DFT results

With PBEsol, we obtain for SnGe5 (tin germanide) (Imm2) ((010)-plane biaxial strain: +4.5%, cell clamped out of plane) (remark: without LO-TO splitting) a highest optical phonon frequency at Γ of 246 cm⁻¹.

Calculations on intermetallic AgAlSn (F-43m) with PET-OMat-S (machine-learned potential) (remark: without LO-TO splitting) yield a highest optical phonon frequency at Γ of 164 cm⁻¹.

With BEEF-vdW, we obtain for VMoSe4 (vanadium molybdenum selenide) (P-6m2) (remark: without LO-TO splitting) a highest optical phonon frequency at Γ of 341 cm⁻¹.

Calculations on Pb5Si3 (lead silicide) (Pm) with PBEsol (remark: without LO-TO splitting) yield a highest optical phonon frequency at Γ of 292 cm⁻¹.

With PBEsol, we obtain for Pb4SnSSe4 (R3m) (remark: without LO-TO splitting) a highest optical phonon frequency at Γ of 201 cm⁻¹.

With r2SCAN, we obtain for Ca2TlIO6 (R3) (remark: without LO-TO splitting) a highest optical phonon frequency at Γ of 689 cm⁻¹.

With PET-OMAD-S (machine-learned potential), we obtain for Zn2Hg4STe5 (P3m1) (remark: without LO-TO splitting) a highest optical phonon frequency at Γ of 294 cm⁻¹.

Calculations on Mg2YCo2 (I4/mmm) with PBEsol (remark: without LO-TO splitting) yield a highest optical phonon frequency at Γ of 347 cm⁻¹.

Calculations on RhPdCuAl (F-43m) (at 6 GPa) with PBEsol (remark: without LO-TO splitting) yield a highest optical phonon frequency at Γ of 307 cm⁻¹.

With HSE06, we obtain for InAlBP3 (P3m1) (remark: without LO-TO splitting) a highest optical phonon frequency at Γ of 729 cm⁻¹.

Calculations on Ta5W (C2/m) with EAM (force field) (remark: without LO-TO splitting) yield a highest optical phonon frequency at Γ of 177 cm⁻¹.

Calculations on ZnCN2 (I-42d) (at a pressure of 4 GPa) with HSE06 (remark: without LO-TO splitting) yield a highest optical phonon frequency at Γ of 2164 cm⁻¹.

With PET-OMAD-S (machine-learned potential), we obtain for NaIrTe2 (sodium iridium telluride) (P-3m1) (remark: without LO-TO splitting) a highest optical phonon frequency at Γ of 181 cm⁻¹.

With r2SCAN, we obtain for intermetallic Mg2Pd2Al (Immm) (uniaxially strained by +0.5% along [001]) (remark: without LO-TO splitting) a highest optical phonon frequency at Γ of 372 cm⁻¹.

With r2SCAN, we obtain for ordered InP0.6As0.2Sb0.2 (Cm) ((001) biaxial strain, ε = +0.75%) (remark: without LO-TO splitting) a highest optical phonon frequency at Γ of 320 cm⁻¹.

With LDA, we obtain for AuIrS2 (R-3m) (remark: without LO-TO splitting) a highest optical phonon frequency at Γ of 473 cm⁻¹.

Calculations on MgCdSSe (Pmm2) (at 0.5 GPa) with PBEsol (remark: without LO-TO splitting) yield a highest optical phonon frequency at Γ of 340 cm⁻¹.

With PET-OMat-S (machine-learned potential), we obtain for intermetallic Ru2AgCu5 (P4/mmm) (remark: without LO-TO splitting) a highest optical phonon frequency at Γ of 241 cm⁻¹.

With PET-OMat-S (machine-learned potential), we obtain for InGa6P5As2 (R3m) (-1.5% uniaxial strain along [11-20]) (remark: without LO-TO splitting) a highest optical phonon frequency at Γ of 364 cm⁻¹.

Calculations on intermetallic CrAu8 (I4/mmm) with PBEsol (remark: without LO-TO splitting) yield a highest optical phonon frequency at Γ of 184 cm⁻¹.

Calculations on Ag2CdGeSeTe3 (Cm) (uniaxial ε_[100] = +2%, ε⊥ = 0) with PBEsol (remark: without LO-TO splitting) yield a highest optical phonon frequency at Γ of 227 cm⁻¹.

With r2SCAN, we obtain for intermetallic NiPtCuAl (Pmmm) (in the AgPtCuAl lattice) (remark: without LO-TO splitting) a highest optical phonon frequency at Γ of 220 cm⁻¹.

With r2SCAN, we obtain for ordered AlP0.75As0.25 (Amm2) ((010) biaxial strain, ε = -3%) (remark: without LO-TO splitting) a highest optical phonon frequency at Γ of 460 cm⁻¹.

Calculations on In4NSbPAs (Cm) with SOGGA (remark: without LO-TO splitting) yield a highest optical phonon frequency at Γ of 495 cm⁻¹.

With r2SCAN, we obtain for ordered Cs1.5Li1.5P (R-3m) (in the Cs3Li3As2 lattice) (remark: without LO-TO splitting) a highest optical phonon frequency at Γ of 493 cm⁻¹.

With PBEsol, we obtain for intermetallic EuIrCuZn (R3m) (remark: without LO-TO splitting) a highest optical phonon frequency at Γ of 246 cm⁻¹.

As measured, unstrained BP (zinc blende, F-43m) has a highest zone-centre phonon of 794 cm⁻¹ (300 K, Raman scattering). Calculations on wurtzite BP (P63mc) (-3.6% uniaxial strain along [0001]) with PBEsol (remark: without LO-TO splitting) yield a highest optical phonon frequency at Γ of 849 cm⁻¹.

With r2SCAN, we obtain for Ba2Al2O5 (barium aluminum oxide) (C2/m) (remark: without LO-TO splitting) a highest optical phonon frequency at Γ of 737 cm⁻¹.

With r2SCAN, we obtain for ordered SnS0.2Te0.8 (C2/m) (remark: without LO-TO splitting) a highest optical phonon frequency at Γ of 145 cm⁻¹.

Experiment gives Si0.5Ge0.5 (diamond-type random alloy, Fd-3m) a highest zone-centre phonon of 490 cm⁻¹ (film, 300 K, Raman scattering). Calculations on zinc blende Si0.5Ge0.5 (uniaxially strained by +0.75% along [110]) with WC (remark: without LO-TO splitting) yield a highest optical phonon frequency at Γ of 409 cm⁻¹.

Calculations on Ca3BN3 (P4/mmm) with r2SCAN (remark: without LO-TO splitting) yield a highest optical phonon frequency at Γ of 1724 cm⁻¹.

With PBEsol, we obtain for BeZnTe2 (beryllium zinc telluride) (Pmn21) (remark: without LO-TO splitting) a highest optical phonon frequency at Γ of 489 cm⁻¹.